First-principles data

Within r2SCAN, N2TeZr2 in P6_3/mmc (elements: metals) is found to have a minimum anti-site pair energy of 9.50 eV.

Pb2GeO6 in P321 was studied in HSE06, where its calculated energy gap equals 0.77 eV.

Within HSE06, CaF2 in Pnma is found to have a calculated energy gap of 10.02 eV. Experimentally, CaF2 (Fm-3m) has an optical gap of 11.11 eV (single crystal, synchrotron normal-incidence reflectance).

La23MoO48 in Pm was studied in r2SCAN, where its enthalpy of formation equals -3.04 eV/atom.

The (112) surface of Ti2Ir2SnTe in P-4m2 was studied in r2SCAN (remark: on (112), C next to Sn and Ti, H to Ir and Ti), where its E_ads(dissociated CH4, adjacent fragments, r2SCAN) equals -0.83 eV.

Dy2Mn3O14Sb3 in C2/m was studied in r²SCAN+U (remark: 4f moments left out; the magnetic order is undecided), where its maximum atomic magnetic moment μ_max equals 4.30 μB, its saturation magnetization equals 0.18 T and its E(lowest non-FM order) − E(FM) equals -2 meV per magnetic atom.

Within r2SCAN, AlMnZr in Cmcm is found to have a V/N of 17.3 Å3/atom.

Within PBEsol ΔSCF, scaled to measurement, CaO4SiSr in Pnma (site: Sr) is found to have an estimated energy of the first Ce³⁺ 4f–5d absorption band of 3.43 eV.

Within r²SCAN+rVV10, Ag2KS4Sb in I-42m is found to have a mass per unit volume of 4.26 g/cm³, an E_hull (compound itself excluded from the hull) of 8 meV per atom and an atomisation energy per atom of 3.27 eV/atom.

hafnon (HfO4Si) was studied in r2SCAN, where its mass per unit volume equals 6.95 g/cm³, its E_hull (compound itself excluded from the hull) equals -40 meV per atom and its atomisation energy per atom equals 7.18 eV/atom. In experiments on it, the density is 6.97 g/cm³ (hafnon (zircon type)).

a (210)-oriented NiO4Sr2 surface in Pnma was studied in r2SCAN, where its E_vac − E_VBM equals 4.70 eV.

Within r2SCAN, a (011)-oriented Be12Cu8Sc4Zn3Zr2 surface in C2/m is found to have a surface energy of 2.03 J/m².